Benchmark for Na3AlP2 (Ibam)

### Volume
| source | value | notes |
|---|---|---|
| LAK | 22.06 Å³/atom | calculated |
| r²SCAN | 22.31 Å³/atom | calculated |
| GGA-PBEsol | 22.2 Å³/atom | calculated |
| r2SCAN+D3(BJ)-ATM | 21.74 Å³/atom | calculated |
| LDA | 21.28 Å³/atom | calculated |
| GGA-PBE | 22.85 Å³/atom | calculated |
| vdW-DF-C09 | 22.11 Å³/atom | calculated |
| HSE06+D3 | 20.39 Å³/atom | calculated |
| HSE | 22.4 Å³/atom | calculated |
| r2SCANh | 22.24 Å³/atom | calculated |
| PBE0 | 22.38 Å³/atom | calculated |
| r2SCAN+rVV10 | 21.99 Å³/atom | calculated |
| MACE-MPA-0 (machine-learned potential) | 22.49 Å³/atom | calculated |
| SCAN+rVV10 | 21.81 Å³/atom | calculated |
| expt. | 22.63 Å³/atom | diffraction |

### Density
| source | value | notes |
|---|---|---|
| vdW-DF3-opt2 | 1.97 g/cm³ | calculated |
| GGA-PBEsol | 1.963 g/cm³ | calculated |
| GGA-PBE | 1.91 g/cm³ | calculated |
| HSE06+D3 | 2.14 g/cm³ | calculated |
| r2SCAN+rVV10 | 1.99 g/cm³ | calculated |
| LAK | 1.98 g/cm³ | calculated |
| r²SCAN | 1.96 g/cm³ | calculated |
| HSE | 1.95 g/cm³ | calculated |
| HSEsol | 1.99 g/cm³ | calculated |
| r2SCANh | 1.96 g/cm³ | calculated |
| expt. | 1.94 g/cm³ | orthorhombic, X-ray density |